Within MACE-MPA-0 (machine-learned potential), Na3InP2 (space group Ibam) (remark: without LO-TO splitting) is found to have a highest zone-center phonon frequency of 286 cm⁻¹. Within r2SCAN, CaRuO4 (space group No. 88) (+1% biaxial strain in the (001) plane) (remark: without LO-TO splitting) is found to have a highest zone-center phonon frequency of 830 cm⁻¹. AlSb (space group P63/mmc) (+2% biaxial strain in the (0001) plane, other dimensions held) was studied in LDA (remark: without LO-TO splitting), where its highest zone-center phonon frequency equals 276 cm⁻¹. As measured, unstrained AlSb (F-43m) has a highest zone-centre phonon of 319 cm⁻¹ (infrared reststrahlen reflectivity). Within PBEsol, Ta4WN5 (space group No. 187) (remark: without LO-TO splitting) is found to have a highest zone-center phonon frequency of 621 cm⁻¹. Ag3TaSe4 (space group No. 215) was studied in PET-MAD-S 1.6+D3(BJ) (machine-learned potential) (remark: without LO-TO splitting), where its highest zone-center phonon frequency equals 248 cm⁻¹. Within PET-OMAD-S (machine-learned potential), Ba2BN2Cl (space group No. 166) (remark: without LO-TO splitting) is found to have a highest zone-center phonon frequency of 1705 cm⁻¹. CdZnSeTe (space group No. 156) (-4.5% biaxial strain in the (0001) plane, other dimensions held) was studied in r2SCAN (remark: without LO-TO splitting), where its highest zone-center phonon frequency equals 247 cm⁻¹. Within r²SCAN+D3(BJ)-ATM, RbCdInF6 (space group No. 149) (remark: without LO-TO splitting) is found to have a highest zone-center phonon frequency of 475 cm⁻¹.